DFT results

We ran PBE+D3(BJ) on diamond-cubic germanium (space group Fd-3m) and found that its density of states within about 0.2 eV of the Fermi energy is 0.020 states/eV per atom, its G_H is 46.23 GPa, its polycrystalline Young's modulus (Hill) is 110.5 GPa, its c11 is 106.3 GPa, its c12 is 37.68 GPa and its c44 is 56.43 GPa. Experiment gives it a shear modulus of 56.46 GPa, a Young's modulus of 131.7 GPa (298 K), a C11 of 128.5 GPa, a C12 of 48.3 GPa (single crystal, 300 K) and a C44 of 67.7 GPa (diamond structure, 298 K).
We ran PBE+D3(BJ) on TaSnSe4 (space group P-3m1) (-3% biaxial strain in the (0001) plane) and found that its density of states within about 0.2 eV of the Fermi energy is 0.294 states/eV per atom, its ΔE vs. the undeformed cell is 20.08 meV per atom and its mean in-plane stress (negative in compression) is -4.869 GPa.
We ran DFT-LDA on tetragonal Ti2HgC2 (space group P4mm) (ε_[110] = +1.5%, uniaxial) and found that its density of states within about 0.2 eV of the Fermi energy is 0.317 states/eV per atom.
When Cr3TaCN3 (space group P3m1) (+1.6% uniaxial strain along [0001]) is calculated with WC, the density of states within about 0.2 eV of the Fermi energy is 0.417 states/eV per atom.